Calculated properties

crystal  symmetry  experiment  functional  bulk modulus K [GPa]
In3GaAs4  Amm2  -  MACE-MPA-0+D3(BJ) (machine-learned potential)  58
TiV3Al2C2  P3m1  -  PET-OMat-S (machine-learned potential)  152
cubic perovskite cesium calcium fluoride  -  bulk modulus = 50.9 GPa (from measured elastic constants)  PW91  51
Fe5 Ni1  R-3m  -  MEAM (force field)  138
Co1 Fe2 Ni2  I4mm  -  MEAM (force field)  189
Al2InN3  Cmc21  -  DFT (r2SCAN)  186
Co1 Ge2 Ni1 Si2  R3m  -  PET-OMat-S (machine-learned potential)  137
Na5Cl3I2  C2/m  -  PET-OMat-S (machine-learned potential)  18